Calculated properties

At the r2SCAN level, LiNbRhIn (F-43m) shows an electronic permittivity of 24.64, a lowest optical vibration at Γ of 179 cm⁻¹ and a highest vibration at Γ, with the longitudinal shift of 415 cm⁻¹.
At the r2SCAN level, SrIn2 (Imma) shows a volume of 30 Å³ per atom.
At the rev-vdW-DF2 level, Hg3GeF6 (C2/m) shows a volume of 18 Å³ per atom.
In the lab, ThSi (Pnma) shows a formation enthalpy of -128 kJ/mol (orthorhombic, 298 K). According to r2SCAN, FeB-type thorium monosilicide has an energy of formation of -0.7 eV per atom.
At the PBEsol with the coupling to phonons level, Cu2Sb (P4/nmm) shows a Sommerfeld coefficient γ of 2.71 mJ/(mol K²).
According to r2SCAN, ScZrN2 (R-3m) has a mean linear thermal expansion at 300 K in the full quasi-harmonic approximation by r2SCAN of 7.0 10⁻⁶/K and a share of the other modes' expansion at 300 K that stiffening modes cancel, by r2SCAN of 0.0 %.
At the r2SCAN level, Li2Mg2HfSe5 (C2/m) shows an energy of formation of -1.5 eV per atom.
In experiments on AlAs (F-43m), the volume is 22.67 Å³/atom (diffraction). At the r2SCAN+rVV10 level, zinc-blende aluminum arsenide shows a volume of 23 Å³ per atom.
According to r2SCAN+rVV10, NbBr2F (C2/m) has an energy of formation of -1.8 eV per atom.
In experiments on RbBr (Fm-3m), the band gap is 7.7 eV (single crystal). At the HSE06 level, NaCl-type rubidium bromide shows a calculated band gap of 5.5 eV.
According to PBEsol, from the optical spectrum, YPt2In (P6_3/mmc) (wavelength: 633, thickness: 10) has a plasma energy of the free electrons of 4.71 eV.
According to r2SCAN, Ti2ZnAl5 (I4/mmm) has a phonon-limited resistivity at 300 K along the best direction in r2SCAN of 10.68 μΩ cm, a ratio of the highest to the lowest resistivity by direction in r2SCAN of 1.07, a phonon-limited resistivity at 77 K by Ziman's formula in r2SCAN of 0.83 μΩ cm, a rise of the phonon-limited resistivity with temperature at 300 K in r2SCAN of 0.414 % per K, a Drude lifetime of the electrons at 300 K in r2SCAN of 18.6 fs and a plasma energy in r2SCAN of 4.84 eV.